C4S6 (P21/c) / rVV10 / lattice parameter a: 5.754 Å / lattice parameter b: 6.689 Å / lattice parameter c: 10.43 Å / mass per unit volume: 2.091 g/cm^3 / mean nearest-neighbour (NN) spacing: 1.637 Å / lattice parameter β (conventional cell): 108.0 ° [measured: a = 5.805 Å (293 K, X-ray diffraction, on the paper's own axes)]
orthorhombic MgSn2O3 (Pmn2_1), under biaxial strain of +2% in the (001) plane / DFT-r2SCAN / lattice parameter a: 3.397 Å / lattice parameter b: 4.933 Å / lattice parameter c: 14.02 Å / mass per unit volume: 4.380 g/cm^3 / mean nearest-neighbour (NN) spacing: 1.995 Å / d_min(Mg–first shell): 1.913 Å
hexagonal Al3NiNb2 (P6_3/mmc) / DFT-r2SCAN / lattice parameter a: 5.122 Å / lattice parameter c: 7.787 Å / mass per unit volume: 6.108 g/cm^3 / mean nearest-neighbour (NN) spacing: 2.569 Å / d_min(Ni–first shell): 2.450 Å / distance from nickel to the furthest atom in its first coordination sphere: 2.450 Å
triclinic CrMnCa2F10 (P-1), under an applied pressure of 6 GPa / DFT-HSE06 / lattice parameter a: 4.967 Å / lattice parameter b: 5.460 Å / lattice parameter c: 7.471 Å / mass per unit volume: 3.551 g/cm^3 / mean nearest-neighbour (NN) spacing: 1.911 Å / mean Mn-site bond distance (CN = 6): 1.917 Å